| Compound | Symmetry | System | Method | Remark | Result | experiment |
|---|---|---|---|---|---|---|
| W3MoSe2Te6 | Pm | -1% biaxial strain in the (001) plane | rVV10 | - | density of electronic states g(E) within roughly 0.4 eV on either side of the Fermi level 0.283 states/eV per atom | - |
| monoclinic W3Ta2ZrC6 | Cm | +0.8% uniaxial strain parallel to [010] | PBE | - | density of electronic states g(E) within roughly 0.4 eV on either side of the Fermi level 0.376 states/eV per atom; total energy per atom referenced to zero strain 0.837 meV atom⁻¹; σ (uniaxial, tension positive) 3.298 GPa | - |
| rhombohedral Nb2S2TeSe | R3m | +1.5% equibiaxial strain in (0001), other strain components zero | PBE+D3(BJ) | - | density of electronic states g(E) within roughly 0.4 eV on either side of the Fermi level 0.738 states/eV per atom; mean in-plane stress (negative in compression) 3.069 GPa | - |
| rhombohedral C2Si5 | R3m | - | PBE | - | density of electronic states g(E) within roughly 0.4 eV on either side of the Fermi level 0.153 states/eV per atom | - |
| Nb3CP2 | P-3m1 | - | PBEsol | - | density of electronic states g(E) within roughly 0.4 eV on either side of the Fermi level 0.671 states/eV per atom | - |
| orthorhombic Mo3TaS8 | Pmm2 | -1.6% uniaxial strain parallel to [001] | GFN1-xTB (tight binding) | doubtful: it relaxed to a cell whose proportions differ from the given one's by over 8% | density of electronic states g(E) within roughly 0.4 eV on either side of the Fermi level 0.296 states/eV per atom; total energy per atom referenced to zero strain 2.112 meV atom⁻¹; σ (uniaxial, tension positive) -2.416 GPa | - |
| NiO | - | freestanding sheet | PBE | - | density of electronic states g(E) within roughly 0.4 eV on either side of the Fermi level 0.854 states/eV per atom; spin polarization P close to the Fermi level -46.35 %; average two-dimensional elastic modulus E_2D 89.92 N/m; maximum local spin moment 0.920 μ_B | - |
| monoclinic WTa6Ge7 | C2/m | - | r²SCAN | - | density of electronic states g(E) within roughly 0.4 eV on either side of the Fermi level 0.522 states/eV per atom | - |
| orthorhombic NiSrO2 | Cmcm | opposite spins on successive (100) layers | LDA | - | density of electronic states g(E) within roughly 0.4 eV on either side of the Fermi level 0.457 states/eV per atom; maximum local spin moment 0.186 μ_B | - |
| tetragonal MnN | I-4m2 | biaxially strained by +1.5% in the (001) plane | LAK | - | density of electronic states g(E) within roughly 0.4 eV on either side of the Fermi level 0.631 states/eV per atom; maximum local spin moment 2.903 μ_B | unstrained MnN (theta-MnN, tetragonally distorted NaCl type, I4/mmm): ordered moment 3.3 μB (for Mn, 300 K, neutron powder diffraction) |
| monoclinic MoSeTe | Pm | - | PBE+D3(BJ) | - | density of electronic states g(E) within roughly 0.4 eV on either side of the Fermi level 0.366 states/eV per atom | - |
| monoclinic Ni8PdPtFe2 | P2/m | - | PBE | - | density of electronic states g(E) within roughly 0.4 eV on either side of the Fermi level 1.097 states/eV per atom; spin polarization P close to the Fermi level -57.81 %; maximum local spin moment 2.952 μ_B | - |
| trigonal Sn3VS7Se | P3m1 | +2% equibiaxial strain in (0001), other strain components zero | rev-vdW-DF2 | - | density of electronic states g(E) within roughly 0.4 eV on either side of the Fermi level 0.319 states/eV per atom; spin polarization P close to the Fermi level 70.43 %; maximum local spin moment 1.324 μ_B; total energy per atom referenced to zero strain 7.081 meV atom⁻¹; mean in-plane stress (negative in compression) 2.476 GPa | - |
| CoPtNi6Si8 | Pm | at 2.5 GPa | PBEsol | - | density of electronic states g(E) within roughly 0.4 eV on either side of the Fermi level 0.274 states/eV per atom | - |
| hexagonal AlTa3C2 | P63/mmc | - | r²SCAN | - | density of electronic states g(E) within roughly 0.4 eV on either side of the Fermi level 0.181 states/eV per atom | - |
| monoclinic NiCo3Si8 | C2/m | -1.2% uniaxial strain parallel to [001] | r²SCAN+rVV10 | - | density of electronic states g(E) within roughly 0.4 eV on either side of the Fermi level 0.246 states/eV per atom; total energy per atom referenced to zero strain 1.252 meV atom⁻¹; σ (uniaxial, tension positive) -2.743 GPa | - |
| ZnNi2O4 | Imma | -2.25% uniaxial strain along [100] | r²SCAN | - | density of electronic states g(E) within roughly 0.4 eV on either side of the Fermi level 0.404 states/eV per atom; spin polarization P close to the Fermi level -10.93 %; maximum local spin moment 1.241 μ_B | - |
| WS3 | P6/mmm | at 2 GPa | PBEsol | - | density of electronic states g(E) within roughly 0.4 eV on either side of the Fermi level 0.520 states/eV per atom | - |
| MoTiSe3Te | P21/m | - | LDA | - | density of electronic states g(E) within roughly 0.4 eV on either side of the Fermi level 0.360 states/eV per atom | - |
| tetragonal MnPd | P4/mmm | - | PBE | - | density of electronic states g(E) within roughly 0.4 eV on either side of the Fermi level 0.504 states/eV per atom; maximum local spin moment 3.669 μ_B | MnPd (CuAuI type, P4/mmm): ordered moment 4.4 μB (for Mn, 298 K, neutron diffraction) |
| monoclinic Cr2VTa4N7 | C2/m | - | r²SCAN | - | density of electronic states g(E) within roughly 0.4 eV on either side of the Fermi level 0.359 states/eV per atom; spin polarization P close to the Fermi level 15.62 %; maximum local spin moment 2.278 μ_B | - |
| hexagonal WV4TaC6 | P-6 | biaxially strained by -1.6% in the (0001) plane | PBE | - | density of electronic states g(E) within roughly 0.4 eV on either side of the Fermi level 0.834 states/eV per atom | - |
| orthorhombic ordered Mg7Al0.5Ga0.5 | Amm2 | +3% shear deformation between [100] and [001] | PBEsol | - | density of electronic states g(E) within roughly 0.4 eV on either side of the Fermi level 0.388 states/eV per atom; τ_shear 0.375 GPa | - |
| Hf3NbS8 | P2/m | -1.5% uniaxial strain along [010] | PBE+D3(BJ) | - | density of electronic states g(E) within roughly 0.4 eV on either side of the Fermi level 0.231 states/eV per atom; total energy per atom referenced to zero strain 2.244 meV atom⁻¹; σ (uniaxial, tension positive) -2.261 GPa | - |